NaInSe2 (space group C2), on the lattice of NaInS2
functional: DD-r2SCANH
theoretical smallest direct gap: 2.690 eV

Y4Se3S3 (space group Pmc21)
functional: HISS
theoretical smallest direct gap: 1.877 eV

HfThBr8 (space group I-4m2)
functional: HSE06 hybrid DFT
density: 5.737 g/cm³
mean distance to the nearest neighbour: 2.753 Å
lattice constant a: 8.701 Å
lattice constant c: 8.025 Å
mean distance from the Br site to its first shell of neighbours: 2.978 Å

B1 TaC, uniaxially strained by +3% along [111], zero transverse strain
functional: DFT (PBEsol)
remark: without LO-TO splitting
highest zone-center phonon frequency: 530 cm⁻¹

RbAlC2O6 (space group R-3)
functional: DD-r2SCANH
theoretical smallest direct gap: 9.805 eV

Hf2ZrTiN4 (space group P-6m2)
functional: PET-MAD-S 1.6 (machine-learned potential)
remark: without LO-TO splitting
highest zone-center phonon frequency: 661 cm⁻¹

In3AsSb2 (space group P3m1)
functional: DFT (PBEsol)
density of states within about 0.2 eV of the Fermi level: 0.048 states/eV per atom
shear modulus (Hill average): 21.71 GPa
Young's modulus (Hill average): 56.32 GPa
elastic constant C11: 78.99 GPa
elastic constant C12: 31.83 GPa
elastic constant C13: 27.19 GPa

Sc2BiSe (space group R-3m)
functional: HSE06 hybrid DFT
theoretical band gap: 0.00 eV

V2SiMoC4 (space group P3m1)
functional: SCAN
density of states within about 0.2 eV of the Fermi level: 0.465 states/eV per atom

ThSi2-type YSi2 (space group I41/amd), +3% biaxial strain in the (110) plane
functional: PET-OMat-S (machine-learned potential)
volume: 20.1 Å³ per atom
measured: unstrained YSi2 (P6/mmm): volume 17.71 Å³/atom (diffraction)

In4N3P (space group P3m1)
functional: BEEF-vdW
density of states within about 0.2 eV of the Fermi level: 0.096 states/eV per atom

InSc2Hf (space group P4/mmm)
functional: r2SCAN meta-GGA
volume: 22.8 Å³ per atom

MgPb4Se5 (space group C2/m)
functional: DFT (PBEsol)
volume: 26.8 Å³ per atom

Ba2Nb2O7 (space group C2/m), at 8 GPa
functional: DFT (PBEsol)
remark: without LO-TO splitting
highest zone-center phonon frequency: 843 cm⁻¹

PtAgBi2 (space group P-3m1)
functional: r2SCAN+rVV10
density of states within about 0.4 eV of the Fermi level: 0.347 states/eV per atom

PdCu2Al (space group P4/mmm)
functional: PET-OMAD-S (machine-learned potential)
elastic constant C44: 83.91 GPa
Poisson's ratio (Hill average): 0.329

In3AlNAs3 (space group Cm)
functional: PET-OMat-S (machine-learned potential)
lowest optical phonon at the zone centre (negative if imaginary): 33.80 cm⁻¹

CeSnO4 (space group P4/mmm)
functional: rev-vdW-DF2
theoretical smallest direct gap: 0.786 eV

Lu2YBiO6 (space group R3)
functional: MACE-MPA-0+D3(BJ) (machine-learned potential)
elastic constant C44: 65.17 GPa
Poisson's ratio (Hill average): 0.309
longitudinal speed of sound in a polycrystal: 5.088 km/s
transverse speed of sound in a polycrystal: 2.675 km/s
elastic Debye temperature: 365.9 K

Al4NAs2P (space group R3m)
functional: MS-B86bl
volume: 19.3 Å³ per atom

BaSrSc2Te6 (space group Cm)
functional: HSE06 hybrid DFT
remark: doubtful: it includes the strain energy of another functional's geometry
energy of mixing from BaScTe3 and SrScTe3 in the C2/m structure: -0.792 meV/atom

BaPbSe2 (space group R-3m)
functional: PET-OMat-S (machine-learned potential)
remark: without LO-TO splitting
highest zone-center phonon frequency: 137 cm⁻¹

In2GaN3 (space group P-3m1), -1.5% uniaxial strain along [0001]
functional: TASK
remark: doubtful: the run may have ended in a false, metastable or unconverged electronic or spin state
theoretical smallest direct gap: 1.659 eV

BaSnTe2 (space group P4/mmm)
functional: DFT (PBEsol)
elastic Debye temperature: 174.1 K